DFT results

r2SCAN gives Al₂O₅Zr (space group Cmcm, No. 63) an atomic volume of 11.1 Å3/atom.

Measurements on C16H8N2 (P-1) at ambient pressure find a volume of 10.40 Å³/atom (293 K, diffraction). r²SCAN+D3(BJ) gives C16H8N2 (space group P-1) (at 3 GPa) an atomic volume of 8.8 Å3/atom.